DFT results

## SbI3Br2Cl6 (P-1), at 1.5 GPa
rVV10 results
calculated band gap: 0.48 eV

## NaIrS₂ (R3m)
GGA-PBEsol results
remark: without LO-TO splitting
highest optical phonon frequency at Γ: 344 cm-1

## orthorhombic germanium(II) sulfide, -0.8% strain applied along the [001] axis
r2SCAN meta-GGA results
calculated band gap: 1.29 eV
lab value: unstrained GeS (Pnma): band gap 1.6 eV

## TiNbAu (P4/nmm)
HSE06 hybrid DFT results
atomic volume: 17.1 Å³ per atom

## InAl₃As₂Sb₂ (R3m)
TASK results
average electron effective mass: 0.12 mₑ

## TaMoC2 (P-6)
GGA-PBEsol results
remark: doubtful: two programs disagree under PBEsol
elastic modulus C33: 650.6 GPa

## LaAl₂LuO₆ (P3m1)
r²SCAN+D3(BJ) results
formation energy: -3.14 eV/atom

## LaGaSe₂ (P2₁), under an applied pressure of 1 GPa
HSE06 hybrid DFT results
remark: without LO-TO splitting
highest optical phonon frequency at Γ: 233 cm-1

## InGa₃N₄ (P4̄m2), +1.5% strain applied along the [100] axis
PET-OMat-S+D3(BJ) (machine-learned potential) results
ΔE vs. the undeformed cell: 2.052 meV per atom
uniaxial normal stress (compression negative): 3.438 GPa

## Co₄CuAgAl₂ (Cmmm)
GGA-PBEsol results
magnetic moment: 0.52 μB/atom

## C11b Cr₂Al, -2% strain applied along the [100] axis
GGA-PBEsol results
remark: without LO-TO splitting
highest optical phonon frequency at Γ: 401 cm-1

## In3Ga2Al2Sb7 (R3m)
DFT-LDA results
formation energy: -0.10 eV/atom

## Hf₂Co (I4/mcm)
DFT-LDA results
atomic volume: 16.7 Å³ per atom

## MgCaZn₃Se₅ (Imm2)
r2SCAN meta-GGA results
formation energy: -1.17 eV/atom

## TaVIr₂ (I4̄m2), using the TaCoIr₂ cell parameters
PET-OMat-S (machine-learned potential) results
lowest zone-center optical phonon frequency (negative if imaginary): 129.1 cm-1

## Ta2W4Mo (R-3m)
GGA-PBEsol results
elastic modulus C33: 416.7 GPa
elastic modulus C44: 137.4 GPa
Poisson's ratio (Hill): 0.306
longitudinal sound speed in the polycrystalline material: 5.074 km s⁻¹
transverse wave speed c_T in a polycrystalline solid: 2.680 km s⁻¹
Debye temperature (elastic): 353.3 K

## 2H-vanadium(IV) selenide
r²SCAN+D3(BJ)+SOC results
maximum local spin moment: 1.120 Bohr magnetons
maximum absolute local orbital moment: 0.008 Bohr magnetons

## TiNi₅ (Cmmm)
r2SCAN meta-GGA results
formation energy: -0.26 eV/atom

## Mg₂CdNd (Fm3̄m)
r2SCAN meta-GGA results
DOS within ~0.4 eV of E_F: 1.335 states/eV per atom
spin polarization near the Fermi level: 73.99 %
maximum local spin moment: 3.538 Bohr magnetons
energy of mixing ΔE_mix (reference states: Mg₃Nd and Cd₃Nd, both in space group Fm3̄m): 8.992 meV per atom

## Na₂MgTiTe₄ (P2/m)
GGA-PBEsol results
Hill-averaged shear modulus G_H: 17.72 GPa
VRH Young's modulus: 45.36 GPa
Poisson's ratio (Hill): 0.280
longitudinal sound speed in the polycrystalline material: 3.461 km s⁻¹
transverse wave speed c_T in a polycrystalline solid: 1.913 km s⁻¹
Debye temperature (elastic): 211.7 K

## Ba₂AsCl (P4/mmm)
PET-MAD-S 1.6 (machine-learned potential) results
K_0: 33 GPa

## SrBrI (C2/m)
DD-RSH-CAM results
calculated band gap: 6.52 eV
lab value: SrBrI (Pnma): optical gap 5.7 eV (78 K)

## BAl₂N₃ (Cc), (100)-plane biaxial strain: +2%, cell clamped out of plane
r2SCAN meta-GGA results
ΔE vs. the undeformed cell: 13.14 meV per atom
mean in-plane stress σ_∥ (positive = tensile): 11.43 GPa

## Na₂SiSeO₆ (R3), using the Na₂SiTeO₆ cell parameters
GGA-PBEsol results
calculated band gap: 2.16 eV

## MgCu₂SiS₄ (I4̄2m), biaxial ε_∥ = +0.75%, (001) plane
GGA-PBEsol results
atomic volume: 18.3 Å³ per atom
lab value: unstrained MgCu2SiS4 (Pmn21): volume 18.83 Å³/atom (293 K, diffraction)

## Nb₄Cr (I4/m)
GGA-PBEsol results
volumetric mass density: 8.646 g/cm3
mean nearest-neighbour distance: 2.703 Å
lattice constant a: 7.160 Å
lattice parameter c: 3.174 Å
mean bond length between the Nb site and its 14 nearest neighbours: 2.954 Å

## Na₂TlInI₄ (P2/m)
GGA-PBEsol results
lowest zone-center optical phonon frequency (negative if imaginary): 23.64 cm-1
direction-averaged optical dielectric constant: 4.875
direction-averaged n(0): 2.208

## B3 beryllium sulphide, biaxial ε_∥ = +1%, (111) plane
DFT-LDA results
calculated min. direct gap: 5.283 eV

## ZrMoSeTe3 (P3m1)
r²SCAN+rVV10 results
DOS within ~0.2 eV of E_F: 0.241 states/eV per atom

## HgMnPd (P4/nmm)
SevenNet-l3i5 (machine-learned potential) results
remark: not the ground state; doubtful: it relaxed to a cell whose proportions differ from the given one's by over 8%; without LO-TO splitting
highest optical phonon frequency at Γ: 314 cm-1

## β-YDS, biaxial ε_∥ = +1%, (001) plane
GGA-PBEsol results
lowest zone-center optical phonon frequency (negative if imaginary): 107.9 cm-1
direction-averaged optical dielectric constant: 3.286
direction-averaged n(0): 1.813
lab value: unstrained Y2Si2O7 (phase not stated): refractive index 1.738 (at 589 nm, middle principal value)

## ScInN2 (I41/amd), at 10 GPa
r2SCAN meta-GGA results
remark: without LO-TO splitting
highest optical phonon frequency at Γ: 555 cm-1